With DFT-r2SCAN, we obtain for In5N4P (No. 160) a lowest ω_opt(Γ) (< 0 if imaginary) of 39.18 1/cm.
Calculations on Ba2PtCu (No. 38) with DFT-PBEsol yield an average volume per atom of 29.0 Å^3/atom.
With EAM (force field), we obtain for Fe2Co (P-3m1) (-1.5% biaxial strain in the (0001) plane) an average volume per atom of 11.2 Å^3/atom.
Experimentally, TiSb2 (I4/mcm) has a volume of 21.42 Å³/atom (293 K, diffraction). With PET-OMAD-S (machine-learned potential), we obtain for TiSb2 (No. 129) an average volume per atom of 21.8 Å^3/atom.